Calculated properties

r²SCAN gives a sheet of BaSb2Te4 a CBM depth below vacuum of 4.55 eV. GGA-PBEsol predicts that YFe₅ (P6/mmm) has a density ρ of 7.553 g cm⁻³, a mean nearest-neighbour (NN) spacing of 2.476 Å, an a of 4.903 Å, a lattice constant c of 3.887 Å and an average distance from the Fe site to its first coordination shell of 2.420 Å. In experiments on it, a = 4.87, c = 4.06 Å (diffraction). GGA-PBEsol gives Cs₂ThF₆ (P6̄2m) a static k value of 9.2. PBE+SOC gives an ultrathin sheet of indium monosulfide (InS) (+1.5% in-plane uniaxial strain perpendicular to the shortest lattice vector) (remark: doubtful) a direction-averaged hole mass m_h (harmonic mean) of 3.125 m0. GGA-PBEsol gives ZrSiC2 (R3m) an a of 3.284 Å, a lattice constant c of 16.87 Å, a density ρ of 4.532 g cm⁻³, a mean nearest-neighbour (NN) spacing of 1.969 Å, a minimum first-shell coordination distance d_min of C of 1.895 Å and a longest C bond length in the first coordination shell of 2.110 Å. LDA predicts that CuScO2 (P4/mmm) has an E_form of -2.14 eV per atom. EAM (force field) gives Fe3Ni2 (P4/mmm) (+2% biaxial strain in the (001) plane) (remark: doubtful: it relaxed to a cell whose proportions differ from the given one's by over 8%) a volume of 10.7 A^3/atom. PET-OMAD-S (machine-learned potential) gives Ta₅P₆ (P6₃/mcm) an incompressibility of 106 GPa. LDA gives GeSi₃ (P3m1) a volume of 20.0 A^3/atom. GGA-PBE predicts that Cs2NaInCl6 (Fm-3m) (+1.6% biaxial strain in the (001) plane) (remark: doubtful) has a direction-averaged hole mass m_h (harmonic mean) of 1.706 m0. PET-OMAD-S (machine-learned potential) predicts that ZrTi3O8 (P2/m) (-1.5% biaxial strain in the (100) plane) has a volume of 10.8 A^3/atom. HSE predicts that InBNP (P3m1) (-2.4% (0001) biaxial strain) has a calculated minimum direct band gap of 0.593 eV. r²SCAN predicts that TiMoCN (R3m) has a density ρ of 7.052 g cm⁻³, a mean nearest-neighbour (NN) spacing of 2.121 Å, an a of 3.031 Å, a lattice constant c of 15.08 Å and an average of the 6 shortest interatomic distances from the Mo site of 2.183 Å. MACE-MPA-0 (machine-learned potential) predicts that Hf₂SnGeO₈ (Cmm2) has a volume of 11.9 A^3/atom. PBE+D3(BJ) gives InGa₃Se₄ (Cm) (uniaxial strain ∥ [100]: +1.5%) an electron effective mass of 0.10 m0. GGA-PBEsol predicts that BaCaHf₂O₆ (P4/mmm) has an E_form of -3.34 eV per atom.